Simulation summary

Calculations on ScCu2InO4 (P-3m1) with PBE yield a computed widest gap near the Fermi level of 0.836 eV and a computed gap between filled and empty levels of 0.836 eV.

Calculations on the (110) surface of BeZnO2 (I-42d) (7.5 Å film) with PBEsol yield a mean distance to the nearest neighbour of 1.677 Å, a distance between the film's outermost nuclei of 6.359 Å and a shortest distance between two atoms of 1.531 Å.

Experiment gives bulk ZnS0.5Te0.5 (alloy) a band gap of 2.36 eV. With PBE0@PBE, we obtain for the (11-20) ordered ZnS0.5Te0.5 surface (R3m) (slab thickness = 6.1 Å) a computed band gap of 3.31 eV.

Calculations on Ge2SbBiTe5 (P3m1) with r2SCAN yield a computed widest gap near the Fermi level of 0.412 eV and a computed gap between filled and empty levels of 0.412 eV.

With PBEsol, we obtain for a thin (110)-oriented layer of AuMg (with a thickness of about 9 Å) a density of states within about 0.2 eV of the Fermi level of 0.332 states/eV per atom.

Calculations on a 2D sheet of BiSbTe3 (C2/m) (2-layer) with PBE+D3(BJ) yield an ionization potential of 4.81 eV.

With vdW-DF-cx, we obtain for ordered Sc0.5Ga0.25Al0.25N (Cm) a mean electron mass of 0.41 electron masses.

With r2SCAN, we obtain for CoNiAg2Cu4 (P4/nmm) a density of states within about 0.4 eV of the Fermi level of 0.425 states/eV per atom, a spin polarisation near the Fermi level of -19.04 % and a largest spin moment on one atom of 1.881 μB.

With r2SCAN, we obtain for PtPd2NiSi4 (Pm) a density of states within about 0.4 eV of the Fermi level of 0.263 states/eV per atom.

In experiments on AlN (P63mc), the ionisation energy is 9.5 eV (air-exposed epitaxial film, unchanged after sputter and anneal, synchrotron ARUPS). Calculations on the (10-10) surface of wurtzite AlN (P63mc) (16.2 Å film) with r2SCAN yield an ionization potential of 5.81 eV.

With PBE, we obtain for the (11-20) surface of MgZnO2 (R-3m) (6.1 Å film) an ionization potential of 4.93 eV.

With PBEsol, we obtain for PtCuAl4 (Cmme) a volume of 15.4 Å³ per atom.

With r2SCAN, we obtain for a thin (001)-oriented layer of VC (~8 Å thick, outermost V replaced by W) a computed band gap of 0.00 eV.

With MACE-MPA-0 (machine-learned potential), we obtain for the (100) Li2AuNiO4 surface (I-4m2) (slab thickness = 10.8 Å) a surface energy of 0.40 J/m².

Calculations on a substitutional Cd impurity at the In site in ordered In0.25Ga0.75Se (P3m1) (substituted fraction x = 1/4) with LDA (remark: doubtful) yield a net spin moment of the cell of 0.001 μB and a largest spin moment on one atom of 0.000 μB.

With r²SCAN+D4, we obtain for a 2D sheet of ordered GaTe0.5Se0.5 (R3m) (number of layers: 1) (remark: doubtful) an ionization potential of 5.34 eV.

With PBE, we obtain for rutile-type RuO2 a density of states within about 0.4 eV of the Fermi level of 0.626 states/eV per atom.

Calculations on CoPtCu (P3m1) with PBEsol yield a lattice constant a of 2.635 Å, a lattice constant c of 6.270 Å, a density of 13.99 g/cm³, a mean distance to the nearest neighbour of 2.523 Å and a shortest distance between two atoms of 2.483 Å.

Calculations on a substitutional As impurity at the S site (site 1 of 3) in ordered Hf0.5Zr0.5S1.5Se0.5 (P3m1) (substituted fraction x = 1/12) with PBE+D3(BJ) (remark: doubtful) yield a net spin moment of the cell of 0.240 μB and a largest spin moment on one atom of 0.044 μB.

With MEAM (force field), we obtain for PtNi2 (Immm) a volume of 12.3 Å³ per atom.

Calculations on the (11-20) surface of PbSnSeTe (R3m) (4.4 Å film) with PBE (remark: doubtful: it includes the strain energy of another functional's geometry) yield a surface energy of 0.15 J/m².

With r²SCAN+rVV10, we obtain for Ge2SeTe (Pmc21) a hole mass (harmonic mean over directions) of 0.471 m_e.

In the lab, As2Se3 (C2/m) shows a = 13.37, b = 3.73, c = 9.31 Å (powder, diffraction, on the paper's own axes). In the lab, As2Se3 (amorphous) shows a density of 4.62 g/cm³ (bulk glass). Calculations on As2Se3 (C2/m) with PBE+D3(BJ) yield a lattice constant a of 13.24 Å, a lattice constant b of 3.750 Å, a lattice constant c of 9.274 Å, a density of 5.611 g/cm³, a mean distance to the nearest neighbour of 2.537 Å and a β of the conventional cell of 96.05 °.

Calculations on a neutral Si vacancy (site 8 of 9) in Si9C (R3m) (40-site supercell) with r2SCAN yield a density of states within about 0.4 eV of the Fermi level of 0.111 states/eV per atom.